formula	space group	system	method	remark	result	measured
PdBi	#221	-	GGA-PBE	-	volume 21.7 Å³ per atom	PdBi (P63/mmc): volume = 22.04 Å³/atom (diffraction)
PbSe	-	sheet, -0.5% uniaxial strain in its plane, at right angles to a shortest lattice vector	GFN1-xTB (tight binding)	without LO-TO splitting	highest zone-center phonon frequency 199 cm⁻¹	-
ordered Mg₀.₅Cd₀.₂₅Zn₀.₂₅O	#123	-	HSE06@PBE	-	calculated band gap 1.62 eV	-
Ag3CuIn8	C222	-2.4% uniaxial strain along [100]	r²SCAN	-	lattice constant a 5.451 Å; lattice constant b 9.549 Å; lattice constant c 9.942 Å; density 8.380 g/cm³; mean distance to the nearest neighbour 2.846 Å; shortest distance from Cu to its first shell of neighbours 2.725 Å	-
NaNbO3	R3m	-	MACE-MPA-0+D3(BJ) (machine-learned potential)	-	volume 12.9 Å³ per atom	NaNbO3 (Pbcm): volume = 11.89 Å³/atom (diffraction)
AlGaInAs₃	#156	-	GGA-PBE	doubtful	elastic constant C44 28.62 GPa; Poisson's ratio (Hill average) 0.274; Vickers hardness (empirical estimate) 4.531 GPa; longitudinal speed of sound in a polycrystal 4.517 km/s; transverse speed of sound in a polycrystal 2.522 km/s; elastic Debye temperature 283.6 K	-
In₆Se₅S	-	2D form, uniaxial strain of -1% parallel to the shortest primitive vector	CHGNet 0.3.0 (machine-learned potential)	-	energy relative to the unstrained cell 0.146 meV/atom; uniaxial stress, positive in tension -0.159 N/m	-
ordered Hf₀.₅Zr₀.₅S₂	-	2D form, uniaxial strain of +1.2% parallel to the shortest primitive vector	LDA	-	ionization potential 6.60 eV	-